We ran r²SCAN+D3(BJ) on monoclinic BiSbTe3 [#10] (pressurized to 1 GPa) and found that its a is 7.476 angstrom, its lattice parameter b is 4.306 angstrom, its c-axis length is 10.52 angstrom, its ρ_calc is 7.207 g/cm3, its mean nearest-neighbour distance is 3.035 angstrom and its distance from tellurium to the closest atom in its first coordination shell is 2.980 angstrom. We ran r2SCAN on orthorhombic dialuminum triselenide [#44] and found that its a is 3.849 angstrom, its lattice parameter b is 11.65 angstrom, its c-axis length is 5.642 angstrom, its ρ_calc is 3.817 g/cm3 and its mean nearest-neighbour distance is 2.361 angstrom. Experimentally, Al2Se3 (α) has a density of 3.91 g/cm³. We ran r2SCAN on cubic Ag3Ga [#221] (under biaxial strain of +0.8% in the (111) plane) and found that its a is 4.087 angstrom, its ρ_calc is 9.571 g/cm3, its mean nearest-neighbour distance is 2.875 angstrom, its distance from gallium to the closest atom in its first coordination shell is 2.875 angstrom, its longest Ga–neighbour distance in the first coordination sphere is 2.905 angstrom and its εzz (z normal to the (111) plane) is -0.776 %. We ran r2SCAN on monoclinic disilver carbonate (under biaxial strain of +0.75% in the (010) plane) and found that its a is 3.204 angstrom, its lattice parameter b is 9.583 angstrom, its c-axis length is 4.940 angstrom, its ρ_calc is 6.050 g/cm3, its mean nearest-neighbour distance is 1.598 angstrom and its distance from oxygen to the closest atom in its first coordination shell is 1.283 angstrom. Measurements on Ag2CO3 (P21/m) find a = 4.852, b = 9.549, c = 3.254 Å (295 K, synchrotron X-ray powder diffraction, on the paper's own axes). Measurements on unstrained Ag2CO3 (P21/m) find a density of 6077 kg/m³ (298 K). When TaCr2Mn [F-43m] (+2.4% biaxial strain in the (111) plane) is calculated with r2SCAN, the a is 5.936 angstrom, the ρ_calc is 10.81 g/cm3, the mean nearest-neighbour distance is 2.474 angstrom, the distance from chromium to the closest atom in its first coordination shell is 2.456 angstrom, the longest Cr–neighbour distance in the first coordination sphere is 2.608 angstrom and the εzz (z normal to the (111) plane) is -2.333 %. When cubic Zr6AuAg [#200] is calculated with r2SCAN, the a is 5.529 angstrom, the ρ_calc is 8.371 g/cm3 and the mean nearest-neighbour distance is 2.831 angstrom. When tetragonal CoAlSi [#129] is calculated with r2SCAN, the a is 3.792 angstrom, the c-axis length is 5.448 angstrom, the ρ_calc is 4.833 g/cm3, the mean nearest-neighbour distance is 2.381 angstrom and the average distance from Si to its 10 nearest neighbors is 2.556 angstrom. When monoclinic La4NiPt3Si4 [#5] (pressurized to 1 GPa) is calculated with r2SCAN, the a is 5.994 angstrom, the lattice parameter b is 14.42 angstrom, the c-axis length is 5.995 angstrom, the ρ_calc is 8.412 g/cm3, the mean nearest-neighbour distance is 2.633 angstrom and the distance from platinum to the closest atom in its first coordination shell is 2.445 angstrom. When ZnSiN2 [I-42d] (+2% biaxial strain in the (110) plane) is calculated with r2SCAN, the a is 4.460 angstrom, the c-axis length is 8.465 angstrom, the ρ_calc is 4.794 g/cm3, the mean nearest-neighbour distance is 1.827 angstrom, the distance from silicon to the closest atom in its first coordination shell is 1.756 angstrom and the longest Si–neighbour distance in the first coordination sphere is 1.765 angstrom. When triclinic thionyl difluoride [#1] is calculated with rVV10 (remark: doubtful), the a is 3.969 angstrom, the lattice parameter b is 4.515 angstrom and the c-axis length is 4.582 angstrom. We ran r2SCAN on tetragonal Au3AsTe4 [#121] (under biaxial strain of +0.75% in the (001) plane) and found that its a is 6.327 angstrom, its c-axis length is 12.29 angstrom, its ρ_calc is 7.937 g/cm3, its mean nearest-neighbour distance is 2.709 angstrom, its distance from arsenic to the closest atom in its first coordination shell is 2.727 angstrom and its longest As–neighbour distance in the first coordination sphere is 2.727 angstrom. When tetragonal Sc2AlN3 [#139] is calculated with HSE06, the a is 3.111 angstrom, the c-axis length is 12.99 angstrom, the ρ_calc is 4.199 g/cm3, the mean nearest-neighbour distance is 2.085 angstrom, the distance from scandium to the closest atom in its first coordination shell is 2.106 angstrom and the longest Sc–neighbour distance in the first coordination sphere is 2.325 angstrom.